First-principles data

Crystal & Symmetry & Case & Method & Remark & Result & lab value \\
\hline
wurtzite indium monoantimonide & - & -2% biaxial strain parallel to (0001) & LDA & without LO-TO splitting & highest optical phonon frequency at Γ 188 cm-1 & unstrained InSb (zinc blende, F-43m): highest zone-centre phonon 180 cm⁻¹ (Raman spectroscopy) \\
Sn$_2$ZrBa$_3$O$_9$ & P$\bar{3}$m1 & - & rigid-ion Morse (force field) & - & average volume per atom 14.3 Å³ per atom & - \\